DFT results

fluorite-type platinum dialuminide (#225), (001) biaxial strain, ε∥ = +2%, ε⊥ = 0 by DFT (PBEsol) => D(E) averaged from about 0.2 eV below to about 0.2 eV above EF 0.403 states/eV per atom, mean Fermi speed 9.754 10⁵ m/s, strain energy 12.26 meV/atom, average in-plane stress (σxx + σyy)/2 (tensile > 0) 5.525 GPa
ordered WVSe1.5Te2.5 (#156), constrained to the W2Mo2Se3Te5 lattice by rev-vdW-DF2 => net magnetic moment μ 0.14 Bohr magnetons per atom
ordered In0.4Ga0.4Al0.2As (#160), R3m ordering, 43% unlike pairs by DFT (PBEsol) => lattice parameter a 4.125 Å, lattice constant c 50.66 Å, density 5.143 g/cm^3, average nearest-neighbor distance ⟨dNN⟩ 2.487 Å
MoSe2, sheet by HSEsol => calculated Eg 1.94 eV
ordered Cd0.5Hg0.5Se (#156), (11-20) biaxial strain, ε∥ = -4.5%, ε⊥ = 0 by PBE+D3 => strain energy 37.99 meV/atom, average in-plane stress (σxx + σyy)/2 (tensile > 0) -4.324 GPa
WSeO6 (#99) by DFT (PBE) => density 5.276 g/cm^3, average nearest-neighbor distance ⟨dNN⟩ 1.729 Å, lattice parameter a 5.079 Å, lattice constant c 4.378 Å, average Se-site bond length (5 nearest neighbors) 1.751 Å
ordered InTe0.6S0.4 (#139) by PBE+D4 => D(E) averaged from about 0.2 eV below to about 0.2 eV above EF 0.385 states/eV per atom
ordered Mo0.75W0.25Si2 (#71) by DFT (r2SCAN) => D(E) averaged from about 0.4 eV below to about 0.4 eV above EF 0.091 states/eV per atom
ZnAl2SnO6 (#164) by B3LYP => calculated min. direct gap 0.483 eV
Fe2SnPb (#187) by DFT (PBEsol) => atomic volume 18.0 Å^3/atom
3R-copper aluminum oxide by hybrid DFT (HSE06) => calculated Eg 3.51 eV
zirconia (#137), -1% [001] uniaxial strain by CHGNet 0.3.0 (machine-learned potential) (remark: without LO-TO splitting) => highest-frequency Γ mode without LO–TO splitting 596 cm-1 [measured: unstrained ZrO2 (tetragonal, P42/nmc): highest zone-centre phonon 648 cm⁻¹ (powder, Raman spectroscopy)]
CuSnO2 (#99) by PBE+D3(BJ) => D(E) averaged from about 0.2 eV below to about 0.2 eV above EF 0.432 states/eV per atom, mean Fermi speed 3.308 10⁵ m/s, arithmetic mean of the Voigt and Reuss shear moduli 15.80 GPa, isotropic Young's modulus in the Voigt–Reuss–Hill (VRH) scheme 41.65 GPa, c11 140.4 GPa, c12 86.93 GPa
MgY (P-6m2) by PET-OMat-S (machine-learned potential) => arithmetic mean of the Voigt and Reuss shear moduli 15.39 GPa, isotropic Young's modulus in the Voigt–Reuss–Hill (VRH) scheme 40.41 GPa, relative energy E_rel vs. the CsCl-type polymorph 143.0 meV/atom, Poisson's ratio (Voigt–Reuss–Hill average) 0.313, longitudinal sound velocity vl (polycrystalline) 4.139 km s⁻¹, speed of sound (shear waves, polycrystal) 2.159 km s⁻¹ [measured: MgY (Pm-3m): shear modulus 26.8 GPa (Voigt average from measured stiffnesses)]
ordered GaTe0.5Se0.5, 2D form by MACE-MPA-0 (machine-learned potential) (remark: without LO-TO splitting) => highest-frequency Γ mode without LO–TO splitting 261 cm-1
ordered AlAs0.5Sb0.5 (#160) by DFT-LDA => B0 63 GPa